{"compound": "RuIr", "space_group": "P-3m1", "method": "DFT-LDA", "enthalpy of formation [eV atom⁻¹]": 0.0}
{"compound": "MgGeO2", "space_group": "R-3m", "method": "SevenNet-0 (machine-learned potential)", "shear modulus (VRH average) [GPa]": 41.64, "E_VRH [GPa]": 113.4, "elastic stiffness coefficient c11 [GPa]": 213.4, "elastic stiffness coefficient c12 [GPa]": 51.72, "elastic stiffness coefficient c13 [GPa]": 107.3, "elastic stiffness coefficient c33 [GPa]": 321.2}
{"compound": "NaHg2", "space_group": "Fd-3m", "method": "DFT-LDA", "density of states within about 0.2 eV of the Fermi energy [states/eV per atom]": 0.351}
{"compound": "La4AsP3", "space_group": "Pm-3m", "method": "DFT (PBEsol)", "enthalpy of formation [eV atom⁻¹]": -1.6}
{"compound": "Li2CaGeO4", "space_group": "I-42m", "system": "+4.5% biaxial strain in the (001) plane", "method": "DFT (PBEsol)", "out-of-plane strain normal to (001) [%]": -5.000}
{"compound": "hcp Hf", "space_group": "P6_3/mmc", "system": "+4.5% shear strain between [0001] and [11-20]", "method": "r2SCAN meta-GGA", "lowest optical phonon frequency at Γ (imaginary shown as negative) [cm^-1]": 77.84}
{"compound": "6H-SiC", "system": "started as P63mc", "lab value": "volume = 10.36 Å³/atom (6-layer polytype, diffraction)", "method": "MEAM (force field)", "average volume per atom [Å³ per atom]": 10}
{"compound": "ScTaO4", "space_group": "I-4m2", "method": "MACE-MPA-0 (machine-learned potential)", "elastic stiffness coefficient c44 [GPa]": 40.72, "Poisson's ratio (Hill)": 0.349, "longitudinal wave speed cL in a polycrystal [km/s]": 6.346, "transverse elastic wave velocity in the polycrystal [km/s]": 3.058, "ΘD (elastic) [K]": 429.7}